compound	symmetry	system	measured	theory	remark	result
LaYGa<sub>2</sub>O<sub>6</sub> (lanthanum yttrium gallium oxide)	P3m1	-	-	MACE-MPA-0 (machine-learned potential)	-	formation enthalpy -2.48 eV per atom
AlAsBN	P-6m2	in the unit cell of AlBNP	-	PBE0	-	calculated electronic band gap 1.51 eV
CP<sub>4</sub>Zr<sub>4</sub>	I4/mmm	biaxial ε<sub>∥</sub> = +1.5%, (001) plane	-	DFT (PBEsol)	-	out-of-plane strain ε<sub>⊥</sub> for the (001) orientation -1.887 %
Ti2CrN3	Immm	-	-	optB86b-vdW	-	D(E) averaged from about 0.2 eV below to about 0.2 eV above E<sub>F</sub> 0.373 states/eV per atom; spin polarisation near the Fermi level -21.93 %; largest atomic spin magnetic moment 2.044 μB
YAl5N6	P-3m1	at 4 GPa	-	PET-MAD-S 1.6 (machine-learned potential)	-	atomic volume 9.1 A^3/atom
MAB phase AlB<sub>2</sub>Mo<sub>2</sub>	Cmmm	-	-	PET-OMat-S (machine-learned potential)	without LO-TO splitting	top zone-centre optical mode 727 1/cm
ClPZr	P3m1	biaxial ε<sub>∥</sub> = -0.8%, (0001) plane	-	DFT-LDA	-	atomic volume 21.7 A^3/atom
ordered Mg<sub>0.5</sub>Cd<sub>0.25</sub>Zn<sub>0.25</sub>O	Pm	biaxial ε<sub>∥</sub> = +2%, (001) plane	-	PBE0@PBE	-	calculated electronic band gap 3.48 eV
MgBeO<sub>2</sub> (magnesium beryllium oxide)	P3m1	-	-	HSE06@PBE	-	calculated smallest direct gap 6.291 eV
indium selenide bromide	Pnma	-	-	PBE+D3	-	atomic volume 31.5 A^3/atom
GaAlO<sub>3</sub> (gallium aluminum oxide)	Cm	-2.4% biaxial strain in (100), no Poisson relaxation	GaAlO3 (alloy, R-3c): band gap 6.45 eV (film, XPS energy-loss onset)	PBE0@PBE	-	calculated smallest direct gap 6.339 eV
Al2O3	Pna21	+2.4% biaxial strain in the (010) plane	unstrained Al2O3 (Pna21): volume 8.97 Å³/atom (diffraction)	DFT (PBE)	-	atomic volume 9.5 A^3/atom
Pb<sub>6</sub>ZnS<sub>7</sub> (lead zinc sulfide)	R-3m	-	-	MACE-MPA-0 (machine-learned potential)	without LO-TO splitting	top zone-centre optical mode 272 1/cm
MoRhAl intermetallic	Pmmm	-	-	SevenNet-0 (machine-learned potential)	-	lowest zone-center optical phonon frequency (negative if imaginary) -99.49 1/cm
OSeTa	Pmn2<sub>1</sub>	-	-	DFT (PBEsol)	-	unit cell dimension a 3.169 Å; unit-cell parameter b 5.835 Å; unit-cell parameter c 5.369 Å; density 9.229 g/cm³; mean nearest-neighbour distance 2.130 Å
α-cristobalite germania	P4<sub>1</sub>2<sub>1</sub>2	-	GeO2 (P42/mnm): volume 9.20 Å³/atom (diffraction)	PET-MAD-S 1.6+D3(BJ) (machine-learned potential)	-	atomic volume 14.2 A^3/atom